{"formula": "HfAuAg", "sg": "#107", "xc": "DFT-PBEsol", "formation energy per atom [eV atom⁻¹]": -0.35}
{"formula": "Cu3Zn2Al", "sg": "#65", "xc": "PET-OMat-S (machine-learned potential)", "remark": "without LO-TO splitting", "ω_max(Γ) [1/cm]": 288}
{"formula": "HgO", "sg": "P3221", "xc": "vdW-DF-cx", "volume per atom [Å³/atom]": 16.5, "experiment": "HgO (Imm2): volume 16.13 Å³/atom (diffraction)"}
{"formula": "YHfN2", "sg": "#166", "xc": "DFT-HSE06", "Debye temperature from elastic constants [K]": 590.4}
{"formula": "W3MoS3Se5", "sg": "#156", "case": "at 4.5 GPa", "xc": "PBEsol+DMFT", "calculated band gap Eg [eV]": 0.47}
{"formula": "TlGaAlP3", "sg": "#156", "case": "on the lattice of InGaAlP3", "xc": "DFT-HSE06", "calculated band gap Eg [eV]": 1.45}
{"formula": "Ti2Au3", "sg": "#12", "xc": "DFT-HSE06", "magnetization M [Bohr magnetons per atom]": 0.63}
{"formula": "NiSn", "sg": "#194", "case": "+1.5% uniaxial strain along [0001]", "xc": "DFT-HSE06", "volume per atom [Å³/atom]": 17.0, "experiment": "unstrained NiSn (P63/mmc): volume 18.18 Å³/atom (diffraction)"}
{"formula": "FeRu3Ga12", "sg": "#38", "case": "+2.4% biaxial strain in the (001) plane", "xc": "GW (G₀W₀@r2SCAN)", "calculated direct band gap [eV]": 0.603}
{"formula": "BaSrAs2", "sg": "#187", "xc": "rVV10", "remark": "doubtful: it includes the strain energy of another functional's geometry", "formation energy per atom [eV atom⁻¹]": -1.09}
{"formula": "scheelite-type BaWO4", "xc": "WC", "volume per atom [Å³/atom]": 16.6}
{"formula": "SrInZn2Ga", "sg": "#44", "xc": "HISS", "density of states within about 0.2 eV of the Fermi energy [states/eV per atom]": 0.311}
{"formula": "TiTe2S", "sg": "#11", "xc": "rVV10", "formation energy per atom [eV atom⁻¹]": -0.66}
{"formula": "HgZnSe2", "sg": "#115", "xc": "DFT-r2SCAN", "calculated direct band gap [eV]": 0.348}
{"formula": "TiGeSi2O8", "sg": "#71", "case": "+0.8% biaxial strain in the (001) plane", "xc": "DFT-PBEsol", "lowest q = 0 optical phonon frequency ν_opt (minus sign if imaginary) [1/cm]": 117.4, "ε∞ (isotropic average)": 4.855, "directionally averaged long-wavelength refractive index": 2.204}
{"formula": "PbTi2SnO6", "sg": "#160", "xc": "DFT-PBEsol", "ε∞ (isotropic average)": 7.638, "directionally averaged long-wavelength refractive index": 2.764}
{"formula": "Ti4CuInN2", "sg": "P-6m2", "xc": "PET-OMat-S (machine-learned potential)", "formation energy per atom [eV atom⁻¹]": -1.02}
{"formula": "hexagonal-diamond Ge", "sg": "#194", "case": "-2% uniaxial strain along [1-100]", "xc": "DFT-PBEsol", "strain energy [meV/atom]": 3.749, "uniaxial stress σ (positive in tension) [GPa]": -2.583}
{"formula": "Tl3Ga3S3Te2Se", "sg": "#157", "xc": "HSE06+D3(BJ)", "calculated band gap Eg [eV]": 0.16}
{"formula": "Ba2TiSnSe6", "sg": "#225", "xc": "DFT-r2SCAN", "lowest q = 0 optical phonon frequency ν_opt (minus sign if imaginary) [1/cm]": -91.00}
{"formula": "LiIrO2", "sg": "#164", "xc": "DFT-PBEsol", "remark": "doubtful", "orientationally averaged effective hole mass (harmonic average) [mₑ]": 1.871}
{"formula": "Hf3TiAl2C2", "sg": "#156", "xc": "r2SCAN+SOC", "formation energy per atom [eV atom⁻¹]": -0.79}
{"formula": "BaSr5Se3Te3", "sg": "Cm", "xc": "optB88-vdW", "remark": "doubtful: it includes the strain energy of another functional's geometry", "formation energy per atom [eV atom⁻¹]": -1.99}
{"formula": "Ba4CaTe5", "sg": "#139", "case": "+1.6% biaxial strain in the (110) plane", "xc": "PBE0", "calculated direct band gap [eV]": 2.972, "strain energy [meV/atom]": 5.047, "average of the two in-plane principal stresses (tension taken as positive) [GPa]": 1.161}
{"formula": "tetragonal KNbO3", "xc": "r2SCAN+D3(BJ)-ATM", "lowest q = 0 optical phonon frequency ν_opt (minus sign if imaginary) [1/cm]": -119.0, "ε∞ (isotropic average)": 5.123, "directionally averaged long-wavelength refractive index": 2.263, "optical anisotropy Δn (ne − no)": -0.202, "experiment": "KNbO3 (Amm2): electronic permittivity 4.69, refractive index 2.33 (at 633 nm); KNbO3 (orthorhombic, Amm2): size of the birefringence 0.1323 (single crystal, at 1064 nm)"}
{"formula": "YGa", "sg": "Cmcm", "xc": "DFT-PBEsol", "remark": "without LO-TO splitting", "ω_max(Γ) [1/cm]": 205}
{"formula": "CdAu2GeS2Se2", "sg": "#5", "xc": "DFT-PBEsol", "bulk elastic modulus [GPa]": 19}
{"formula": "Hf2MnN", "sg": "#63", "xc": "DFT-HSE06", "volume per atom [Å³/atom]": 15.8}
{"formula": "DyPtSb", "sg": "F-43m", "xc": "DFT-r2SCAN", "density of states within about 0.4 eV of the Fermi energy [states/eV per atom]": 1.452, "spin polarization P close to the Fermi level [%]": -91.32, "max. atomic spin moment ms [μB]": 4.775}
{"formula": "InGaSb2", "sg": "P2/m", "xc": "PET-MAD-S 1.6 (machine-learned potential)", "remark": "doubtful", "formation energy per atom [eV atom⁻¹]": 0.08}
{"formula": "CuHg2InSe4", "sg": "#82", "xc": "SevenNet-l3i5 (machine-learned potential)", "elastic constant C44 [GPa]": 21.94, "Poisson's ratio νH in the Hill approximation": 0.349, "aggregate compressional wave velocity VP [km s⁻¹]": 3.228, "polycrystalline transverse sound velocity [km s⁻¹]": 1.554, "Debye temperature from elastic constants [K]": 171.2}
{"formula": "Nb2Ge3", "sg": "#139", "case": "on the lattice of W2Ge3", "xc": "DFT-r2SCAN", "ρλ along the c-axis [10⁻¹⁶ Ω m²]": 11.11}